Benchmark for InAlCl4 (Pnma)

Volume
- calculated, HSEsol: 29.18 Å³/atom
- calculated, r2SCAN meta-GGA: 29.77 Å³/atom
- calculated, r2SCAN+rVV10: 28.18 Å³/atom
- experiment: 29.78 Å³/atom (298 K, diffraction)